- In1 La1 O3 (Imma): r²SCAN mean Bader basin volume (La) 18.9 Å³, mean Bader basin volume (In) 11.2 Å³, mean Bader basin volume (O) 13.5 Å³
- Bi2 Pb3 Po2 S4 (R-3m): r2SCAN+rVV10 electrons per atom (filled shells, Pb 6s) 1.9, band centre from the valence band top (filled shells, Pb 6s) -7.37 eV, electrons per atom (filled shells, Pb 6p) 1.5, electrons per atom (filled shells, Bi 6s) 2.0, band centre from the valence band top (filled shells, Bi 6s) -10.55 eV, electrons per atom (filled shells, Bi 6p) 2.5
- gasparite-(La) (LaAsO4): r²SCAN elastic constant (C11) 210 GPa, elastic constant (C12) 58.9 GPa, elastic constant (C13) 65.3 GPa, elastic constant (C22) 189 GPa, elastic constant (C23) 70.7 GPa, elastic constant (C33) 174 GPa
- B2 Cs2 O6 Th1 (R-3m): r2SCAN shifted to the HSE06 gap onset of direct absorption at 1 per μm 6.59 eV, calculated onset above band gap 0.79 eV, onset of direct absorption at 10 per μm 7.05 eV, direct absorption at 589 nm 0.00 per μm, efficiency of an ideal solar cell 0.5 μm thick by direct absorption 0.0 %
- Y2NiSn2 (C2/m): r²SCAN electrons per atom (filled shells, Y 4d) 2.1, band centre from the Fermi level (filled shells, Y 4d) -2.05 eV, electrons per atom (filled shells, Ni 3d) 8.9, band centre from the Fermi level (filled shells, Ni 3d) -1.75 eV, electrons per atom (filled shells, Sn 5s) 1.3, band centre from the Fermi level (filled shells, Sn 5s) -7.80 eV
- H2 K1 P1 S4 (I222): r2SCAN shifted to the HSE06 gap refractive index at long wavelengths 2.13, electronic permittivity 4.53, refractive index at 589 nm 2.21, birefringence at long wavelengths 0.336, birefringence at 589 nm 0.388, Abbe number 19
- Al1 Ca11 P9 (Iba2): HSE calculated band gap 2.2 eV
- ordered Mg0.5Zn1.5Ga (Immm): r²SCAN elastic constant (C11) 120 GPa, elastic constant (C12) 63.4 GPa, elastic constant (C13) 27.6 GPa, elastic constant (C22) 98.7 GPa, elastic constant (C23) 37.6 GPa, elastic constant (C33) 152 GPa
- F7 La1 Si1 (P21/m): r2SCAN with spin–orbit coupling valence spin splitting 0.00 meV, valence spin splitting coefficient α 0.00 eV Å, conduction spin splitting 0.00 meV, conduction spin splitting coefficient α 0.00 eV Å
- Ag1 Au4 Mg2 Y1 (R-3m): r²SCAN field gradient Vzz (Y) -2.11 ×10²¹ V/m², field gradient's asymmetry (Y) 0.00, field gradient Vzz (Mg) 1.62 ×10²¹ V/m², field gradient's asymmetry (Mg) 0.00, quadrupole coupling size (Mg) 7.81 MHz, highest NQR line (Mg) 2.34 MHz
- Ni4 P2 Ta1 (P42/mnm): r²SCAN mean Bader basin volume (Ta) 13.3 Å³, mean Bader basin volume (Ni) 10.1 Å³, mean Bader basin volume (P) 13.4 Å³
- Br2 Cd1 F2 K2 (I4/mmm): HSE calculated band gap 4.7 eV
- Ca3 Ga2 Pd2 (Pbcm): r²SCAN elastic constant (C44) 35.8 GPa, elastic constant (C55) 36.8 GPa, elastic constant (C66) 21.4 GPa
- TlAg2VCl6 (P1): r2SCAN+U+rVV10 sizes of spin moments (with spin-orbit coupling, V) 1.77 μB, net spin moment (with spin-orbit coupling) 2.00 μB per formula unit
- Ge6 Pd7 Sc4 (Im-3m): r²SCAN elastic constant (C11) 198 GPa, elastic constant (C12) 101 GPa, elastic constant (C44) 58.3 GPa
- Ac1 Ca1 Ga1 Zn1 (F-43m): r²SCAN interband ε2 (0.5 eV) 44, interband ε2 (0.75 eV) 52, interband ε2 (1 eV) 29, interband ε2 (1.25 eV) 19, interband ε2 (1.5 eV) 23, interband ε2 (2 eV) 27
- Ba3 Bi1 Pd1 (P21/m): r2SCAN+rVV10 electrons per atom (filled shells, Ba 5p) 6.0, band centre from the Fermi level (filled shells, Ba 5p) -14.36 eV, electrons per atom (filled shells, Pd 4d) 9.7, band centre from the Fermi level (filled shells, Pd 4d) -2.88 eV, electrons per atom (filled shells, Bi 6s) 1.9, band centre from the Fermi level (filled shells, Bi 6s) -10.32 eV
- η-AuSn4 (Ccce): r²SCAN reflectance (450 nm) 76 %, reflectance (550 nm) 76 %, reflectance (633 nm) 75 %, reflectance (650 nm) 75 %
- Ce1 Cl6 Cs1 Na1 (P-31c): r2SCAN+rVV10 nearest neighbours (Ce–Cl) 2.63 Å, nearest neighbours (Na–Cl) 2.77 Å, nearest neighbours (Cs–Cl) 3.43 Å
- V12GaAl3 (Pmmm): r²SCAN electrons per atom (filled shells, Al 3p) 2.6, band centre from the Fermi level (filled shells, Al 3p) -2.63 eV
- alpha-Ga: r²SCAN field gradient Vzz (Ga) -4.77 ×10²¹ V/m², field gradient's asymmetry (Ga) 0.09, quadrupole coupling size (Ga) 19.7 MHz, highest NQR line (Ga) 9.88 MHz [experiment: field gradient asymmetry 0.171 (for Ga, at 285 K, by nuclear quadrupole resonance), quadrupole coupling 21.648 MHz (for Ga, for ⁶⁹Ga, at 285 K, by nuclear quadrupole resonance)]
- Au4 Ba2 Mg1 Sb3 (P-4m2): r2SCAN+rVV10 mean Bader basin volume (Ba) 26.7 Å³, mean Bader basin volume (Mg) 8.0 Å³, mean Bader basin volume (Au) 28.7 Å³, mean Bader basin volume (Sb) 26.7 Å³
- HfZrC (C2/m): r²SCAN electrons per atom (filled shells, Hf 5d) 2.8, band centre from the Fermi level (filled shells, Hf 5d) -2.22 eV, electrons per atom (filled shells, Zr 4d) 2.9, band centre from the Fermi level (filled shells, Zr 4d) -2.07 eV, electrons per atom (filled shells, C 2p) 3.3, band centre from the Fermi level (filled shells, C 2p) -3.29 eV
- Ag2 Pd5 Y1 (I4/mmm): r²SCAN nearest neighbours (Pd–Ag) 2.81 Å, nearest neighbours (Pd–Pd) 2.87 Å, nearest neighbours (Y–Pd) 2.87 Å